DFT results

[r2SCAN] Fe2SiO4 (space group R3m): cell volume per atom = 9.8 Å3/atom; vs measured: Fe2SiO4 (Pnma): volume = 10.96 Å³/atom (296 K, diffraction)
[r2SCAN+U] PdCuO2 (space group P4_2/mmc): ρ_calc = 7.17 g/cm3, energy above the lowest-energy combination of other phases = 38 meV atom⁻¹, density of states at the Fermi level = 0.13 per eV per atom
[r2SCAN+rVV10] Au3YS3 (space group Im-3): net spin moment = 0.00 μB per atom
[r2SCAN+U] V4Mn5Mg7O16 (space group P4mm): cell volume per atom = 10.0 Å3/atom
[r2SCAN] Mg3SeS2 (space group Cc): compression modulus = 56 GPa
[r2SCAN+rVV10] Mg3CuSbF5 (space group P2_1): formation energy per atom = -2.88 eV per atom
[r2SCAN] Mn2VTi (space group Fm-3m): ρ_calc = 6.64 g/cm3, energy above the lowest-energy combination of other phases = 22 meV atom⁻¹, E_coh per atom = 4.11 eV per atom, density of states at the Fermi level = 0.66 per eV per atom
[PBEsol+DMFT at 600 K with a fixed double counting, paramagnetic] NiCo3 (space group P6_3/mmc): DMFT-calculated electronic gap of the paramagnet = 0.0 eV, DMFT mass enhancement = 2.32, linear specific-heat coefficient γ (DMFT, per f.u.) = 87.8 mJ/(mol K²), maximum DMFT instantaneous local moment √⟨m_z²⟩ = 1.64 μ_B, maximum single-axis long-lived local moment of the paramagnetic phase from DMFT = 0.87 μ_B
[r2SCAN] ZnPdIrRuNiY (space group Cm): cell volume per atom = 15.6 Å3/atom
[r2SCAN] LaCs2F5 (space group Pnma): shear modulus of elasticity = 14 GPa, Young's modulus E = 38 GPa
[r2SCAN] Sr2ReO4 (space group I4/mmm), (001) surface: ionization energy = 1.71 eV
[DD-r2SCANH with spin-orbit coupling] TlGaSe2 (space group Cc): calculated band gap = 1.95 eV; vs measured: TlGaSe2 (monoclinic, C2/c): band gap = 1.95 eV (indirect)
[r2SCAN+U+rVV10] MnWO7Se (space group P-1): calculated band gap = 1.72 eV
[r2SCAN+U] Cr2BaNaF9 (space group P2_1/c), (011) surface plane: surface energy per unit area = 0.54 J/m^2
[r2SCAN] Ru4VTiGe2 (space group R-3m): formation energy per atom = -0.59 eV per atom
[r2SCAN+rVV10] AuKTe (space group P6_3/mmc): compression modulus = 34 GPa
[derived from diffusion Monte Carlo on cohesion (with LDA's fixed nodes) and from the RPA on formation and cohesion (on r2SCAN's orbitals)] Si2B11P (space group Cm): cohesive-energy deficit in the random-phase approximation (RPA) = 0.38 eV per atom
[r2SCAN] OsFe2YB2 (space group R-3m): net spin moment = 0.00 μB per atom
[r2SCAN] GaCu2Ba3 (space group Cmcm): ρ_calc = 5.13 g/cm3, energy above the lowest-energy combination of other phases = 74 meV atom⁻¹, E_coh per atom = 2.91 eV per atom, density of states at the Fermi level = 1.02 per eV per atom
[r2SCAN+rVV10] YAu2InSe5 (space group P63/mmc): cell volume per atom = 25.5 Å3/atom
[r2SCAN] In2BaGe6As2 (space group P6_3/mmc), (10-10) surface plane: surface energy per unit area = 0.92 J/m^2
[r2SCAN+U] VMnSiO4 (space group Pnma): cell volume per atom = 11.3 Å3/atom
[r2SCAN] LiMg2Cr8GaC4 (space group Ama2): formation energy per atom = 0.07 eV per atom
[r2SCAN] BeOsKH7 (space group P-1): ρ_calc = 3.64 g/cm3, energy above the lowest-energy combination of other phases = -56 meV atom⁻¹, E_coh per atom = 3.15 eV per atom